Computed values

With PBE, we obtain for Nb substituting for Ta in Pb2AlTaO6 (P4/mmm) (1 in 4) a calculated energy gap between occupied and unoccupied states of 1.372 eV.
Calculations on a sheet of HgI2-type zinc(II) chloride (1 layer thick) with r2SCAN+D3(BJ) yield a calculated minimum direct energy gap of 4.997 eV.
With r2SCAN, we obtain for B$_{3}$Sb$_{2}$As(100) surface (Imm2) (7.2 Å thin film) an ionization potential (IP) of 5.1 eV.
With PBEsol, we obtain for SnTiS$_{4}$ (Imma) a softest optical mode frequency at q = 0 (negative if unstable) of -152.9 cm^-1.
Calculations on a neutral Pd antisite on the Zn site (Pd$_{Zn}$) (next to 8 Cd, 2 Pt and 2 Zn) in Zn$_{2}$Cd$_{4}$PtPd (Pmm2) (32-atom supercell, elemental reference states) with PBE yield a formation enthalpy of -0.8 eV.
Calculations on an O-for-N substitution (O$_{N}$) in MoZrN$_{2}$ (P$\bar{6}$m2) (1/18 substitution) with LAK yield an average DOS within approximately ±0.4 eV of the Fermi level of 0.432 states/eV per atom.
With r2SCAN, we obtain for GaIn$_{2}$AsSb$_{2}$(010) surface (Imm2) (8.6 Å thin film) an E$_{vac}$ − E$_{F}$ of 4.7 eV.
With PBE, we obtain for B1 scandium(III) nitride(001) surface (4.5 Å thin film) an ionization potential (IP) of 3.3 eV.
In the lab, Ag2S (P21/c) shows a volume of 18.95 Å³/atom (diffraction). With r2SCAN, we obtain for Ag2S (P43212) a V/N of 20 Å^3/atom.
Calculations on vacancy-ordered double perovskite cesium chlorostannate(110) surface (7.3 Å thin film) with HSE06@PBE yield a conduction band minimum below the vacuum level of 3.9 eV.
Calculations on a neutral N-site vacancy (V$_{N}$) in Th$_{2}$N$_{2}$Se (I4/mmm) (25-atom supercell) with r2SCAN yield a mean radial shift ⟨Δr⟩ of the defect's first neighbours (negative if inward) of 0.087 Å and a maximum host-atom displacement Δr$_{max}$ of 0.091 Å.
With PBE, we obtain for the (110) surface of Ni2AuSn (Fm-3m) (4.3 Å film) (remark: doubtful) an average DOS within approximately ±0.2 eV of the Fermi level of 0.633 states/eV per atom.
Calculations on ZrMg$_{2}$O$_{4}$ (I$\bar{4}$2d) with PBEsol yield an orientationally averaged electronic relative permittivity ε$_{r}$,∞ of 3.311, a long-wavelength index of refraction (isotropic average) of 1.820 and a birefringence n$_{∥}$ − n$_{⊥}$ relative to the optic axis of -0.039.
Calculations on the (110) face of lithium cesium chromate (CsLiCrO$_{4}$) (F$\bar{4}$3m) (14.5 Å thin film) with r2SCAN (remark: doubtful) yield a conduction band minimum below the vacuum level of 4.1 eV.
With HSE06@PBE, we obtain for the (100) surface of In3Al2As5 (Imm2) (4.2 Å film) a conduction band minimum below the vacuum level of 3.5 eV.
With PBE, we obtain for a Ga-for-Ge substitution (Ga$_{Ge}$) (site 3 of 3) in ordered Ge$_{0.375}$Si$_{0.625}$ (R3m) (1/12 substitution) a calculated maximum bandgap in the neighbourhood of the Fermi energy of 0.414 eV and a calculated energy gap between occupied and unoccupied states of 0.000 eV.
Calculations on a (10-10) film of NbN (about 8 Å thick, with Hf for the outermost Nb) with PBE yield an E$_{vac}$ − E$_{F}$ of 3.9 eV.
With optB88-vdW, we obtain for the (100) surface of Mg2SnSiN4 (I-4) (4.7 Å film) a calculated energy band gap of 0.9 eV.
With PBE+D3(BJ), we obtain for a sheet of WSTe (R3m) (2-layer stack) an average nearest-neighbor distance of 2.525 Å, an out-of-plane distance between the outermost atoms of 9.956 Å and an avg. interlayer spacing of 6.548 Å.
Measurements on undoped La2O3 (P-3m1) find a band gap of 6.0 eV (indirect, approximate). Calculations on an Y-for-La substitution (Y$_{La}$) in A-lanthanum sesquioxide (1/12 substitution) with PBEsol yield a calculated maximum bandgap in the neighbourhood of the Fermi energy of 3.804 eV and a calculated energy gap between occupied and unoccupied states of 3.804 eV.
Calculations on a Fe-for-W substitution (Fe$_{W}$) in ordered W$_{0.5}$Mo$_{0.5}$Te$_{2}$ (P$\bar{6}$m2) (1/4 substitution) with rev-vdW-DF2 yield a net spin magnetization integrated over the cell of 2.003 μB and a maximum atom-resolved spin moment of 1.976 μB.
Calculations on TaTiC$_{2}$(110) surface (P4/mmm) (8.8 Å thin film) with PBE yield an average nearest-neighbor distance of 2.133 Å, a film thickness t from the outermost nuclear positions of 6.715 Å and a minimum interatomic distance of 2.057 Å.
With PBE, we obtain for FeRu (Pm$\bar{3}$m) a magnetization M of 1.5 Bohr magnetons per atom.
Calculations on titanium orthosilicate (TiSiO$_{4}$) (P2) with r2SCAN yield a calculated maximum bandgap in the neighbourhood of the Fermi energy of 4.070 eV and a calculated energy gap between occupied and unoccupied states of 4.070 eV.
With PBEsol, we obtain for Cd3SSeTe (Imm2, No. 44) a hole effective mass (harmonic mean over directions) of 0.118 m0.
With PBEsol, we obtain for a Nb-for-Ti substitution (Nb$_{Ti}$) (site 2 of 3) in Ti$_{3}$HfC$_{3}$N (R3m) (1/12 substitution) a ΔE$_{sub}$ of 0.4 eV.
Calculations on the (010) surface of Ta2NbN3 (Amm2) (5.9 Å film) with r2SCAN yield an E$_{vac}$ − E$_{F}$ of 4.4 eV.
With PBE, we obtain for a P-for-Ge substitution (P$_{Ge}$) in Si$_{4}$GeC$_{3}$ (P$\bar{4}$3m) (1/4 substitution) a ΔE$_{sub}$ of -2.5 eV.
Calculations on Ge3SSeTe (P3m1, No. 156) with PET-OMAD-S (machine-learned potential) yield a V/N of 22 Å^3/atom.
Calculations on a Cl-for-Se substitution (Cl$_{Se}$) in 2H-tungsten(IV) selenide (biaxial ε$_{∥}$ = -0.5% on (0001), doping level 1/16) with PBE (remark: doubtful) yield a net spin magnetization integrated over the cell of 0.000 μB and a maximum atom-resolved spin moment of 0.000 μB.
Measurements on Si3N4 (phase not stated) find a mean surface energy of 1.8 J/m² (powder, clean, not oxidised). With vdW-DF-cx, we obtain for β-trisilicon tetranitride(0001) surface (5.8 Å thin film) (remark: doubtful: it includes the strain energy of another functional's geometry) a surface energy per unit area of 3.1 J/m2.
Calculations on ordered Zr$_{0.5}$Ti$_{0.5}$C(110) surface (P4/mmm) (6.8 Å thin film) with PBE yield a surface energy per unit area of 1.5 J/m2.